* orthorhombic InAlSb2 (Pmn2_1): SevenNet-l3i5 (machine-learned potential) mean atomic volume 33.1 Å3/atom
* K2AgAlCl6 (Fm-3m): r²SCAN E_f -1.75 eV per atom
* rhombohedral Sn2SeTe (R-3m): PET-OMAD-S (machine-learned potential) lowest ω_opt(Γ) (< 0 if imaginary) 28.78 1/cm
* TiVHfS6, 2D sheet: revPBE work function φ 5.69 eV
* 4H-Si, +1% biaxial strain in the (11-20) plane: CHGNet 0.3.0 (machine-learned potential) mean atomic volume 20.6 Å3/atom [experimental value: unstrained Si (Fd-3m): volume = 20.02 Å³/atom (300 K, diffraction)]
* monoclinic Ta3W2Ru5 (P2/m), at 4 GPa: GGA-PBE electronic DOS in a window of about ±0.2 eV centered on the Fermi energy 0.620 states/eV per atom
* TiFe3B4 (Pm): GGA-PBE net magnetic moment μ 0.62 μB/atom
* CsCl-type RuSi, on the lattice of RuAl: GGA-PBEsol (remark: without LO-TO splitting) top zone-centre optical mode 176 1/cm